At the MACE-MPA-0 (machine-learned potential) level, LuFe2O4 [C2/m, monoclinic] (ε_biax = -1% in the (001) plane) shows a mean atomic volume of 13.0 Å3/atom. In the lab, unstrained LuFe2O4 (R-3m) shows a volume of 12.34 Å³/atom (diffraction).
At the rigid-ion Morse (force field) level, rock salt ZnO [Fm-3m, cubic] (ε_biax = -3% in the (110) plane) shows a mean atomic volume of 8.7 Å3/atom. Experiment gives unstrained ZnO (P63mc) a volume of 11.80 Å³/atom (diffraction).
According to SevenNet-l3i5 (machine-learned potential), Ba2CoMoO6 [Fm-3m] has a mean atomic volume of 13.8 Å3/atom. In experiments on Ba2CoMoO6 (Fm-3m), the volume is 13.22 Å³/atom (diffraction).
According to PET-MAD-S 1.6 (machine-learned potential), K2Na3I5 [I4/mmm, tetragonal] has a mean atomic volume of 37.8 Å3/atom.
According to PET-MAD-S 1.6+D3(BJ) (machine-learned potential), W2MoS5Se [Cm, monoclinic] has a mean atomic volume of 18.2 Å3/atom.
According to DFT-PBEsol, V2FeAu [P4/mmm, tetragonal] (external pressure of 16 GPa) has a mean atomic volume of 12.5 Å3/atom.
According to DFT-PBEsol, YAlB2N4 [P3m1, trigonal] has a mean atomic volume of 9.5 Å3/atom.
According to PET-OMat-S (machine-learned potential), MgGeO2 [Amm2] (at 5 GPa) has a mean atomic volume of 11.3 Å3/atom.
At the DFT (LDA) level, Mg4Se3Te [P3m1, trigonal] shows a mean atomic volume of 27.6 Å3/atom.
According to DFT-PBE, IrPdGe [P-62m] has a mean atomic volume of 15.4 Å3/atom.
According to PET-OMat-S (machine-learned potential), L1₀-ordered AgAu (+1% uniaxial deformation along [100]) has a mean atomic volume of 17.8 Å3/atom.
At the DFT (r2SCAN) level, tetragonal HfO2 (+3% uniaxial deformation along [100]) shows a mean atomic volume of 11.2 Å3/atom. Measurements on unstrained HfO2 (P21/c) find a volume of 11.53 Å³/atom (diffraction).
According to SevenNet-0 (machine-learned potential), B2NP [R3m] has a mean atomic volume of 8.7 Å3/atom.
At the DFT (r2SCAN) level, Hf3ZrO8 [Amm2, orthorhombic] shows a mean atomic volume of 11.0 Å3/atom.
At the PET-MAD-S 1.6 (machine-learned potential) level, GaY5N6 [Cm, monoclinic] shows a mean atomic volume of 16.3 Å3/atom.
According to bond-order (force field), ZnTe (ε_biax = +0.5% in the (001) plane) has a mean atomic volume of 27.5 Å3/atom. Experiment gives unstrained ZnTe (F-43m) a volume of 28.22 Å³/atom (diffraction).
According to DFT-PBE, Ga2Al2PSb3 [R3m, rhombohedral] has a mean atomic volume of 28.0 Å3/atom.
At the r²SCAN+rVV10 level, LaPt3Ga2 [P6/mmm, hexagonal] (ε_biax = +2% in the (0001) plane) shows a mean atomic volume of 18.6 Å3/atom.
At the SevenNet-0 (machine-learned potential) level, Zn4SSe3 [Pm, monoclinic] shows a mean atomic volume of 22.8 Å3/atom.
At the PBE+D3(BJ) level, CuSnO2 [P4mm, tetragonal] (ε_biax = -3.6% in the (001) plane) (remark: doubtful) shows a mean atomic volume of 15.2 Å3/atom.
According to PET-OMat-S (machine-learned potential), HfCo6Ge4Si2 [P-6m2, hexagonal] has a mean atomic volume of 12.8 Å3/atom.
According to DFT-PBEsol, KLiTa2O6 [R3, rhombohedral] (ε_biax = +0.75% in the (0001) plane) has a mean atomic volume of 12.5 Å3/atom.
According to DFT-PBEsol, Ba2CeZrO6 [P4/mmm, tetragonal] (-1.2% uniaxial deformation along [110]) has a mean atomic volume of 15.9 Å3/atom.
At the PBE+D3(BJ) level, WMoP2Cl2 [P-6m2, hexagonal] (external pressure of 1.5 GPa) shows a mean atomic volume of 16.4 Å3/atom.
According to SCAN, bct Sn [I4/mmm, tetragonal] has a mean atomic volume of 26.8 Å3/atom. Experiment gives it a volume of 29.51 Å³/atom (diffraction).
According to DFT (r2SCAN), Li2AuSn [F-43m, cubic] (ε_biax = +1.2% in the (111) plane) has a mean atomic volume of 17.3 Å3/atom. When unstrained Li2AuSn (F-43m) is measured, the volume is 16.68 Å³/atom (diffraction).
According to DFT-PBE, Pb2SnTiO6 [Pmm2, orthorhombic] (ε_biax = +1.6% in the (001) plane) has a mean atomic volume of 14.7 Å3/atom.
According to PBE+D3(BJ), BeBrCl [Ima2] (+1% uniaxial strain along [001]) has a mean atomic volume of 24.5 Å3/atom.
At the SevenNet-l3i5 (machine-learned potential) level, W3FeB8 [P3m1, trigonal] shows a mean atomic volume of 9.0 Å3/atom.
At the DFT-PBEsol level, Ge2Au2Te5 [P3m1, trigonal] (ordered, space group P3m1, 14% unlike pairs) shows a mean atomic volume of 25.2 Å3/atom.
At the PBE+D3(BJ) level, MgCrPCl [R3m] shows a mean atomic volume of 18.7 Å3/atom.
According to DFT-PBEsol, TaZrTi2O8 [Cmm2, orthorhombic] has a mean atomic volume of 11.4 Å3/atom.